According to DFT-PBE, BaTaIr6Si4 [P6/mmm] (remark: doubtful) has a density of states within about 0.4 eV of the Fermi level of 0.556 states/eV per atom. At the SevenNet-0 (machine-learned potential) level, TiCo2Al [P4/mmm] (uniaxial [001] strain of -0.8%) (remark: without LO-TO splitting) shows a highest zone-center phonon frequency of 330 cm⁻¹. According to Tersoff (force field), 24R-SiC [R3m] (-0.5% biaxial strain in the (0001) plane) has a volume of 10.3 Å³ per atom. Experiment gives unstrained SiC (24-layer polytype, R3m) a volume of 10.37 Å³/atom (diffraction). At the PET-OMat-S (machine-learned potential) level, CsCl-type PdAl shows a volume of 14.6 Å³ per atom.